BeSnPAs in Cc / PBEsol / incompressibility: 72 GPa
Pt6CdAg3 in Pm / PBEsol / incompressibility: 210 GPa
VW3Se7Te in P3m1 / rVV10 / incompressibility: 48 GPa
Cs2SrRuO6 in Fm-3m / LDA / incompressibility: 89 GPa
CoPt2Pd2 in I4mm / PBEsol / incompressibility: 239 GPa
molybdenum diphosphide in C2/m / MACE-MPA-0 (machine-learned potential) / incompressibility: 167 GPa; vs measured: MoP2 (Cmc21): bulk modulus = 238 GPa (equation-of-state fit to compression data)
Al2GaN2As in P3m1 / HSE06 / incompressibility: 125 GPa
TlPbGaCl6 in P3 / PET-MAD-S 1.6 (machine-learned potential) / incompressibility: 16 GPa
B4P2AsSb in P-4m2 / HISS / incompressibility: 155 GPa
SrTa2Pt2 in I4/mmm / PET-OMat-S (machine-learned potential) / incompressibility: 99 GPa
Al4PAs2Sb in P-42m / PET-OMAD-S (machine-learned potential) / incompressibility: 66 GPa
MgLaNO in Pmc21 / PBEsol / incompressibility: 85 GPa